Simulation summary

## calcium tetrafluoroborate (space group P4/nnc)
DFT-HSE06 results
theoretical smallest direct band-gap energy Eg,dir: 10.52 eV

## RbNi2P4 (space group I4/mmm)
DFT-PBEsol results
modulus of rigidity (G): 36 GPa
Young's modulus: 98 GPa

## Li2ZnSiTe4 (space group I-4)
r2SCAN+rVV10 results
average volume per atom: 28.8 Å3/atom

## AgAu2TaTe4(102) surface (space group P-42m)
r2SCAN+rVV10 results
E_surf: 0.55 J m⁻²

## KC2Sb (space group Cmcm)
DFT-r2SCAN results
theoretical bandgap energy: 0.00 eV

## CuGaBPO6(010) surface (space group Cc)
DFT-r2SCAN results
valence band maximum below the vacuum level: 5.38 eV

## PbSn3Nb4O12F4 (space group P1)
r2SCAN+rVV10 results
layer exfoliation energy: 35.1 meV/Å²
exfoliation energy per unit area without the van der Waals term: 18.4 meV/Å²

## AlGeAsO6 (space group P42nm)
DFT-r2SCAN results
density ρ: 5.52 g/cm³
energy relative to the most stable decomposition products: 3 meV atom⁻¹
cohesive energy: 5.10 eV atom⁻¹

## MgAl2V3O8 (space group R-3m), neutral O vacancy
DFT-r2SCAN results
change in net magnetic moment per vacancy: 0.00 μB

## LuAl(BO3)2 (space group R-3), neutral V_{O} center, oxygen chemical potential at its upper limit
DFT-r2SCAN results
formation enthalpy: 6.98 eV

## Cu2MoO4 (space group Fddd)
DFT-r2SCAN results
remark: no self-trapped carrier was found
hole self-trapping energy: 0.00 eV

## WMo2Te6 (space group Cmcm), start: r²SCAN
GW (G₀W₀@r2SCAN) results
theoretical bandgap energy: 1.11 eV

## Zr2CN (space group Fd-3m)
DFT-r2SCAN results
elongation of the Wulff shape: 1
flatness of the equilibrium crystal shape: 1
weighted surface energy of the Wulff shape: 1.62 J m⁻²
E_form (5 nm NP): -1.336 eV atom⁻¹

## Nd8PoO3(AsO4)7F (space group P1)
DFT-r2SCAN results
average volume per atom: 13.5 Å3/atom

## CaCu2Sn (space group Fm-3m), (311) surface
DFT-r2SCAN results
WF: 3.11 eV

## Cs2LaPd5As2 (space group Cmcm)
DFT-r2SCAN results
average volume per atom: 25.2 Å3/atom

## Re2N (space group P63/mmc)
DFT-r2SCAN results
average volume per atom: 11.4 Å3/atom

## VMnSi4 (space group P6422)
DFT-r2SCAN results
density ρ: 5.13 g/cm³
energy relative to the most stable decomposition products: 14 meV atom⁻¹
cohesive energy: 4.76 eV atom⁻¹

## Ca3SiO (space group C2/c)
DFT-HSE06 results
theoretical bandgap energy: 1.08 eV
measured: Ca3SiO (Pnma): band gap 0.87 eV (powder, diffuse reflectance)

## Zr16Au17In15 (space group I-43m), neutral V_{In} center
DFT-r2SCAN results
change in net magnetic moment per vacancy: 0.00 μB

## LiNiSn (space group P63/mmc), (10-12) surface
learned potential, on a structure that it relaxed and DFT didn't results
hydrogen adsorption energy predicted by a machine-learning interatomic potential on a structure optimised by the potential rather than by DFT: -0.36 eV

## NaMgAl3TiSi2O12 (space group C2)
DFT-r2SCAN results
average volume per atom: 11.2 Å3/atom

## beryllium silicon nitride (space group Pca21)
GW (G₀W₀@r2SCAN) results
theoretical bandgap energy: 7.66 eV

## CsTaMo3Se6S2 (space group P-6m2)
r2SCAN+rVV10 results
density ρ: 5.30 g/cm³
energy relative to the most stable decomposition products: 6 meV atom⁻¹
cohesive energy: 4.78 eV atom⁻¹